DFT results

Sc2S3 (P-3m1), sheet, 2 layers by rev-vdW-DF2 -> cleaving energy 0.27 J/m^2
SnVHf10Sb4 (C2, no. 5), bismuth dopant on an antimony site, 1/8 substitution by SevenNet-l3i5 (machine-learned potential) -> substitution energy 1.07 eV
Al16Ni7Ti6 (Fm-3m, no. 225), zinc dopant on an aluminum site (12-fold site), 1/16 substitution by DFT (LDA) -> density of states N(E) averaged over approximately EF ± 0.4 eV 0.452 states/eV per atom
omega-phase titanium (10-11), 15.9 Å thick film by DFT (LDA) (remark: doubtful: it includes the strain energy of another functional's geometry) -> surface energy per unit area 2.33 J/m^2; vs measured: Ti (phase not stated): mean surface energy = 1.7 J/m² (high temperature, printed temperature unit doubtful)
Ge7Si7C2 (P1), N substituting for C (next to 4 Si), 1 in 4 by DFT-r2SCAN -> substitution energy -1.15 eV
CsCdBrCl2 (P4/mmm) by LAK -> harmonic average of the effective mass of holes over crystal directions 0.620 m0
RbClF (I4/mmm), neutral F interstitial, 30-atom cell by DFT-r2SCAN -> maximum change in position of a host atom 0.116 Å
NbV5W4 (P4/mmm), (110) surface, 4.3 Å film by DFT-PBEsol -> surface energy per unit area 3.08 J/m^2
MnAg3F7, thin film exposing the (010) face, thickness t ≈ 11 Å (ordered-cell indices) by DFT-HSE06 -> magnetization M 0.27 μ_B/atom
Fe3Pt (P63/mmc) by DFT-HSE06 (remark: doubtful: it includes the strain energy of another functional's geometry) -> E_form -0.27 eV atom⁻¹
GaPd2Sc2 (Immm, no. 71) by DFT-r2SCAN -> density of states N(E) averaged over approximately EF ± 0.2 eV 0.592 states/eV per atom
YbCdGe (P31m), Zn substituting for Cd, 1 in 9 by DFT-r2SCAN -> substitution energy -0.02 eV
Co5PtAl8 (P2/m) by DFT-PBEsol -> V/N 13.0 Å³/atom
KAgC2 (P4/mmm), (110) surface, 6.0 Å film by DFT-HSE06 -> E_vac − E_CBM 2.02 eV
Hf4C2AsS (P-6m2, no. 187), bismuth dopant on an arsenic site, 1/4 substitution by DFT-PBEsol -> density of states N(E) averaged over approximately EF ± 0.4 eV 0.330 states/eV per atom
Zn3Au3Ti (R-3, no. 148) by DFT (LDA) -> density of states N(E) averaged over approximately EF ± 0.4 eV 0.603 states/eV per atom, largest atomic spin magnetic moment 0.000 μB
trirutile VTa2O6 by r2SCAN+rVV10 (remark: not the ground state) -> magnetization M 0.33 μ_B/atom
CuCr2Se4 (I41/amd), Bi substituting for Cu, 1 in 4 by DFT (LDA) (remark: doubtful: it includes the strain energy of another functional's geometry) -> substitution energy 1.53 eV
GaSb (gallium antimonide) by DFT-r2SCAN -> a 6.132 Å; vs measured: a = 6.1 Å (cubic)
Sn4Pd3 (R-3m, no. 166) by DFT-r2SCAN -> a 4.277 Å, c-axis lattice parameter 28.10 Å, volumetric mass density 8.885 g/cc, mean distance to the closest neighbouring atom 2.719 Å, minimum nearest-neighbour distance 2.678 Å
ordered TaMoS2.5Se1.5 (P3m1, no. 156), antimony dopant on a tantalum site (next to 3 S and 3 Se), 1/6 substitution by HISS -> density of states N(E) averaged over approximately EF ± 0.4 eV 0.257 states/eV per atom
HgCN2 (mercury(II) cyanamide) (P21/c, no. 14), zinc dopant on a mercury site, 25% Zn doping by DFT-HSE06 -> theoretical largest energy gap near the Fermi level 2.974 eV, theoretical energy gap between occupied and unoccupied states 2.974 eV
AlCo2Si2 (P-3m1, no. 164), copper dopant on a cobalt site, 1/12 substitution by r2SCAN+SOC -> density of states N(E) averaged over approximately EF ± 0.4 eV 0.257 states/eV per atom
AlW6Ta (P4/mmm, no. 123) by DFT-r2SCAN -> a 4.487 Å, c-axis lattice parameter 6.356 Å
Ga2AlN3 (Pm), neutral N vacancy (site 4 of 6), 48-atom cell, from the pure elements by DFT-HSE06 -> ΔEf 5.51 eV
fluorite-type uranium dinitride (111), 15.1 Å thick film by mTASK -> E_vac − E_CBM 3.93 eV
Al2ZnY8 (P-1, no. 2), lutetium dopant on an yttrium site (next to 2 Al, 10 Y and 1 Zn), 1/24 substitution by DFT-r2SCAN -> substitution energy 0.10 eV
Ag5CuSn2 (Fmm2) by DFT-r2SCAN -> a 9.437 Å, lattice parameter b 12.01 Å, c-axis lattice parameter 10.22 Å
InS (indium monosulfide) (C2/m, no. 12) by r2SCAN+D3(BJ) -> V/N 26.5 Å³/atom; vs measured: InS (Pnnm): volume = 23.29 Å³/atom (diffraction)
ordered In0.4Al0.6P0.8Sb0.2 (11-20) (R3m, no. 160), 4.1 Å thick film by DFT-r2SCAN -> ionization potential (IP) 5.83 eV
Ti5O2 (C2/c), (001) surface, 8.0 Å film by DFT-r2SCAN -> electron work function 3.02 eV
h-Al2Ti by DFT-r2SCAN -> a 3.915 Å, lattice parameter b 12.09 Å, c-axis lattice parameter 3.981 Å; vs measured: a = 3.959, b = 12.094 Å (diffraction, on the paper's own axes)